Computed values

sodium nitrite (NaNO₂) (space group Amm2) / RPA@r2SCAN / formation energy: -0.87 eV/atom [experimental value: NaNO2 (Imm2): formation enthalpy = -358.65 kJ/mol, or -0.92929 eV/atom (298 K)]
Cd₃Mg₂S₅ (cadmium magnesium sulfide) (space group R3m) / r2SCAN meta-GGA / theoretical density: 3.731 g/cm^3 / mean nearest-neighbour (NN) spacing: 2.493 Å / unit-cell parameter a: 4.096 Å / lattice parameter c: 50.19 Å / ⟨dNN⟩ (Mg site, 4-fold coordination): 2.473 Å
Cs2RbAsF6 (space group Fm-3m) / mBEEF / volume per atom: 21.6 Å^3/atom
Li₃Na₃Po₂Te (space group Imm2), +0.75% axial strain in the [001] direction / r2SCAN meta-GGA / unit-cell parameter a: 4.992 Å / lattice parameter b: 14.96 Å / lattice parameter c: 7.124 Å / theoretical density: 3.965 g/cm^3 / mean nearest-neighbour (NN) spacing: 3.037 Å / distance from sodium to the closest atom in its first coordination shell: 3.029 Å
GePd₂SiTi₂ (space group R3m), ε_biax = +2.4% in the (0001) plane / HSEsol / calculated Eg^dir: 1.544 eV
Al₃As₂InP₂ (space group Cm) / DSH / calculated Eg^dir: 2.760 eV
TaRh₂ intermetallic (space group Cmmm), ε_biax = -1.6% in the (001) plane / DFT (PBEsol) / density of states within about 0.2 eV of the Fermi energy: 0.515 states/eV per atom / E_strained − E_unstrained: 10.03 meV per atom / avg. in-plane stress (+ = tension): -7.040 GPa
Ca₃Ga₂As₄ (calcium gallium arsenide) (space group C2/c), in the unit cell of Ca₃Ga₂P₄ / DFT (PBEsol) (remark: doubtful) / mean electronic dielectric constant ε∞: 12.08 / direction-averaged n(0): 3.476
Br₂Cl₄K₂Mn (space group I4/mmm) / MACE-MPA-0 (machine-learned potential) (remark: without LO-TO splitting) / highest Γ-point phonon frequency: 324 cm^-1
W3Mo3Al2C4 (space group P-3m1) / HISS / density of states within about 0.4 eV of the Fermi energy: 0.542 states/eV per atom
Sn2Zn3Te5 (space group I-4m2) / DFT (PBEsol) (remark: without LO-TO splitting) / highest Γ-point phonon frequency: 179 cm^-1
Hf3ZrO8 (space group P-4m2), -2.25% biaxial strain in the (100) plane / HSE06 hybrid DFT / calculated Eg^dir: 5.956 eV
Ni₃InSn₂ intermetallic (space group P6/mmm), ε_biax = -1.5% in the (0001) plane / PET-OMat-S (machine-learned potential) / volume per atom: 17.1 Å^3/atom
ScKTe₂ (scandium potassium telluride) (space group P4̄2₁m) / AM05 / formation energy: -0.97 eV/atom
Zr₄TiGa intermetallic (space group P4/mmm) / r2SCAN meta-GGA / ρλ figure of merit for c-axis transport: 26.10 10⁻¹⁶ Ω m²
lead telluride (PbTe) (space group P6₃/mmc), ε_biax = +2.4% in the (112̄0) plane, all other strains zero / r2SCAN meta-GGA (remark: without LO-TO splitting) / highest Γ-point phonon frequency: 100 cm^-1 [experimental value: unstrained PbTe (Fm-3m): highest zone-centre phonon = 31.7 cm⁻¹ (a transverse optical mode, at 300 K)]